DFT results

RuGdSr2O6 [P2_1/c, monoclinic] was studied in DFT (r2SCAN), where its volume equals 13.9 Å³/atom.

Measurements on In2Au (Fm-3m) find a volume of 22.91 Å³/atom (diffraction). Within DFT (r2SCAN), In2Au [Fm-3m, cubic] is found to have a volume of 23.6 Å³/atom.

AlFe2Ho [Pmma, orthorhombic] was studied in DFT (r2SCAN), where its volume equals 17.0 Å³/atom.

Within DFT (r2SCAN), Co2TiSi [Fm-3m] is found to have a volume of 11.7 Å³/atom.

SnCu4Ca [F-43m, cubic] was studied in DFT (r2SCAN), where its volume equals 15.5 Å³/atom.

In experiments on Sr2P4O12·6H2O (P-1), the volume is 10.60 Å³/atom (diffraction). Within r2SCAN+rVV10, Sr2P4O12·6H2O [P-1, triclinic] is found to have a volume of 10.2 Å³/atom.

Within r2SCAN+rVV10, LiCaBr3 [P21/m] is found to have a volume of 28.9 Å³/atom.

Within r2SCAN+rVV10, Bi3Sb2Te2 [C2/m] is found to have a volume of 34.8 Å³/atom.